DFT results

Q: What does DFT (PBEsol) give for intermetallic Y2Pd2Pb (space group P4/mbm, #127)?
A: The near-Fermi-level density of states (DOS, window half-width ≈ 0.4 eV) is 0.540 states/eV per atom.

Task: estimate the rev-vdW-DF2 result for Li incorporated on the Zn sublattice in intermetallic Mg2Cu3Zn (space group R-3m, #166) (site fraction 1/4).
Answer: near-Fermi-level density of states (DOS, window half-width ≈ 0.4 eV) 0.393 states/eV per atom

Task: estimate the DFT (PBEsol) result for Ni incorporated on the Co sublattice (next to 2 Co, 2 Pt and 6 Si) in cobalt platinum palladium silicide (Co2PtPdSi4) (space group Pm, #6) (site fraction 1/8).
Answer: near-Fermi-level density of states (DOS, window half-width ≈ 0.4 eV) 0.274 states/eV per atom

Task: estimate the DFT (PBE) result for Hf3CN2 (space group I4/mmm, #139).
Answer: near-Fermi-level density of states (DOS, window half-width ≈ 0.4 eV) 0.226 states/eV per atom

When Ni (Fm-3m) is measured, the ordered moment is 0.6 μB (for Ni, reduced to saturation at 0 K).
Task: estimate the DFT (PBE) result for Ni (space group Fm-3m).
Answer: near-Fermi-level density of states (DOS, window half-width ≈ 0.4 eV) 1.470 states/eV per atom, DOS spin polarization near E_F -67.82 % and largest atomic spin magnetic moment 0.697 Bohr magnetons

Q: What does GFN1-xTB (tight binding) give for Si5C (space group P-6m2, #187)?
A: The near-Fermi-level density of states (DOS, window half-width ≈ 0.4 eV) is 0.147 states/eV per atom.

Task: estimate the DFT (r2SCAN) result for Mo2GaC MAX phase (space group P6_3/mmc, #194).
Answer: near-Fermi-level density of states (DOS, window half-width ≈ 0.4 eV) 0.548 states/eV per atom

Q: What does DFT (PBEsol) give for a neutral C interstitial in TaNbMoP3 (space group P3m1) (under +1% of biaxial strain in the (0001) plane, 24-atom cell)?
A: The near-Fermi-level density of states (DOS, window half-width ≈ 0.4 eV) is 0.401 states/eV per atom.

Task: estimate the DFT (PBEsol) result for intermetallic Th3In5 (space group Cmcm, #63).
Answer: near-Fermi-level density of states (DOS, window half-width ≈ 0.4 eV) 0.552 states/eV per atom

Q: What does GFN1-xTB (tight binding) give for a neutral S interstitial in titanium disulphide (space group P-3m1, #164) (simulation box of 27 atoms) (remark: doubtful: it relaxed to a cell whose proportions differ from the given one's by over 8%)?
A: The near-Fermi-level density of states (DOS, window half-width ≈ 0.4 eV) is 0.746 states/eV per atom.

Task: estimate the DFT (PBEsol) result for AgAlSb4O12 (space group P2/m) (remark: doubtful).
Answer: near-Fermi-level density of states (DOS, window half-width ≈ 0.4 eV) 0.066 states/eV per atom

Task: estimate the DFT (r2SCAN) result for Ag2Cr3Se6Te (space group P-62m, #189).
Answer: near-Fermi-level density of states (DOS, window half-width ≈ 0.4 eV) 0.389 states/eV per atom, DOS spin polarization near E_F 27.62 % and largest atomic spin magnetic moment 2.617 Bohr magnetons

Q: What does DFT (r2SCAN) give for H incorporated on the F sublattice in silver subfluoride (Ag2F) (25% H-doped) (remark: doubtful)?
A: The near-Fermi-level density of states (DOS, window half-width ≈ 0.4 eV) is 0.135 states/eV per atom.

Q: What does DFT (LDA) give for Sn incorporated on the Ge sublattice in Ti3C2Ge MAX phase (25% Sn-doped)?
A: The near-Fermi-level density of states (DOS, window half-width ≈ 0.4 eV) is 0.311 states/eV per atom.

Q: What does DFT (r2SCAN) give for a neutral Ir-on-Ti antisite in A15 Ti3Ir (space group Pm-3n) (32-atom cell)?
A: The near-Fermi-level density of states (DOS, window half-width ≈ 0.4 eV) is 1.114 states/eV per atom.

Task: estimate the AM05 result for Hf substituting for W in WMoGe2Si2 (space group Amm2) (16.7% Hf).
Answer: near-Fermi-level density of states (DOS, window half-width ≈ 0.4 eV) 0.258 states/eV per atom

Q: What does rev-vdW-DF2 give for tungsten monocarbide (space group R3m, #160)?
A: The near-Fermi-level density of states (DOS, window half-width ≈ 0.4 eV) is 0.409 states/eV per atom.

Task: estimate the DFT (r2SCAN) result for Sn incorporated on the Zr sublattice (site 1 of 4) in zirconium nitride (Zr8N5) (space group P-4m2, #115) (12.5% Sn-doped).
Answer: near-Fermi-level density of states (DOS, window half-width ≈ 0.4 eV) 0.417 states/eV per atom

Task: estimate the DFT (r2SCAN) result for a neutral vacant S site in tantalum lead sulfide (TaPbS2) (space group P6_3/mmc, #194) (simulation box of 32 atoms) (remark: doubtful).
Answer: near-Fermi-level density of states (DOS, window half-width ≈ 0.4 eV) 0.316 states/eV per atom

Q: What does WC give for intermetallic LaAlRu (space group Imma, #74)?
A: The near-Fermi-level density of states (DOS, window half-width ≈ 0.4 eV) is 0.738 states/eV per atom.

Q: What does rev-vdW-DF2 give for W incorporated on the Mo sublattice in intermetallic TaNbMo2Al12 (space group Pmmm, #47) (site fraction 1/4) (remark: doubtful: the cells may differ in a second way, such as a distortion that only some of them made, so their differences needn't come from the stated change)?
A: The near-Fermi-level density of states (DOS, window half-width ≈ 0.4 eV) is 0.297 states/eV per atom.

Task: estimate the DFT (r2SCAN) result for hafnium titanium nitride (HfTi3N4) (space group C2/m, #12).
Answer: near-Fermi-level density of states (DOS, window half-width ≈ 0.4 eV) 0.392 states/eV per atom

Q: What does r²SCAN+D3(BJ) give for TaW2ZrSe5S3 (space group Pm, #6)?
A: The near-Fermi-level density of states (DOS, window half-width ≈ 0.4 eV) is 0.422 states/eV per atom and the formation energy referenced to the Pmm2 phases of TaW2ZrS8 and TaW2ZrSe8 is 7.477 meV/atom.

Q: What does rev-vdW-DF2 give for a neutral vacant W site (site 1 of 2) in orthorhombic tungsten(IV) telluride (simulation box of 24 atoms)?
A: The near-Fermi-level density of states (DOS, window half-width ≈ 0.4 eV) is 0.433 states/eV per atom.

Q: What does DFT (PBE) give for Pb substituting for Sn in Au5Sn (space group R32) (1 in 4) (remark: doubtful)?
A: The near-Fermi-level density of states (DOS, window half-width ≈ 0.4 eV) is 0.249 states/eV per atom.

Task: estimate the DFT (LDA) result for a neutral vacant C site (next to 2 Hf and 4 Zr) in hafnium zirconium carbide (HfZrC2) (space group Pmmn, #59) (simulation box of 32 atoms).
Answer: near-Fermi-level density of states (DOS, window half-width ≈ 0.4 eV) 0.209 states/eV per atom

Q: What does DFT (LDA) give for alpha-titanium?
A: The near-Fermi-level density of states (DOS, window half-width ≈ 0.4 eV) is 1.408 states/eV per atom.

Q: What does DFT (r2SCAN) give for a neutral vacant Si site (next to 1 Mo, 2 Nb, 9 Si and 2 Ti) in titanium niobium molybdenum silicide (TiNb2MoSi8) (space group C222, #21) (simulation box of 24 atoms)?
A: The near-Fermi-level density of states (DOS, window half-width ≈ 0.4 eV) is 0.358 states/eV per atom.

Q: What does LAK give for a neutral Ni vacancy in V2CoNiSi2 (space group R3m) (24-atom cell) (remark: doubtful)?
A: The near-Fermi-level density of states (DOS, window half-width ≈ 0.4 eV) is 0.406 states/eV per atom.

Q: What does DFT (r2SCAN) give for intermetallic CdAg5In2 (space group I4/mmm, #139)?
A: The near-Fermi-level density of states (DOS, window half-width ≈ 0.4 eV) is 0.282 states/eV per atom.

Task: estimate the DFT (r2SCAN) result for In incorporated on the Mg sublattice in calcium magnesium hafnium phosphide (CaMgHf2P4) (space group P4/mmm, #123) (site fraction 1/8).
Answer: near-Fermi-level density of states (DOS, window half-width ≈ 0.4 eV) 0.207 states/eV per atom

Task: estimate the DFT (LDA) result for intermetallic RhCu3 (space group Cmmm, #65).
Answer: near-Fermi-level density of states (DOS, window half-width ≈ 0.4 eV) 0.669 states/eV per atom